First-principles data

Task: estimate the DFT (PBEsol) result for K₂InCuCl₆ (space group Fm3̄m).
Answer: V/N 24.6 Å³ per atom

Q: What does hybrid DFT (HSE06) give for CaRhGeN (space group P4/nmm)?
A: The density of states within about 0.4 eV of the Fermi energy is 0.176 states/eV per atom.

Q: What does hybrid DFT (HSE06) give for Nb4Se3S3 (space group Pm) (1 + 1 superlattice)?
A: The ΔH_f is -1.11 eV per atom.

Task: estimate the optPBE-vdW result for ZrPtCuIn (space group P4₂/mmc).
Answer: density of states within about 0.4 eV of the Fermi energy 0.445 states/eV per atom

Q: What does PET-OMat-S (machine-learned potential) give for Co₂PdNi₃ (space group P3m1)?
A: The elastic stiffness constant C44 is 73.76 GPa, the highest Gamma-point phonon wavenumber of the calculated cell is 280.1 cm⁻¹, the Poisson's ratio (Voigt–Reuss–Hill average) is 0.295, the longitudinal wave speed c_L in a polycrystal is 5.644 km/s, the polycrystalline transverse sound velocity is 3.041 km/s and the Debye temperature derived from elastic moduli is 445.2 K.

Task: estimate the EAM (force field) result for ZrTiAl6 (space group I4mm) (1 + 1 superlattice).
Answer: K_0 70 GPa

Task: estimate the DFT (PBEsol) result for ordered Mg₀.₅Cd₀.₅Te (space group P4/mmm).
Answer: ΔH_f -0.53 eV per atom

Task: estimate the PBEsol+SOC result for UOTe (uranium oxide telluride) (space group P4/nmm) (remark: doubtful).
Answer: density of states within about 0.4 eV of the Fermi energy 1.559 states/eV per atom

Q: What does hybrid DFT (HSE06) give for V₄MoWMnFe (space group Pmm2) (1 + 1 superlattice)?
A: The density of states within about 0.4 eV of the Fermi energy is 0.371 states/eV per atom.

Q: What does PET-OMAD-S+D3(BJ) (machine-learned potential) give for KTaO3 (space group Pm-3m)?
A: The V/N is 12.5 Å³ per atom.
When it is measured, the volume is 12.69 Å³/atom (298 K, diffraction).

Task: estimate the TASK result for ordered Ba₀.₅Sr₀.₅MgPH (space group P3m1) (2 + 2 superlattice).
Answer: directionally averaged hole effective mass (harmonic mean) 0.784 m_0

Q: What does DFT (PBEsol) give for Zr2TeSe (space group Pmc21) (1 + 1 superlattice)?
A: The ΔH_f is -1.12 eV per atom.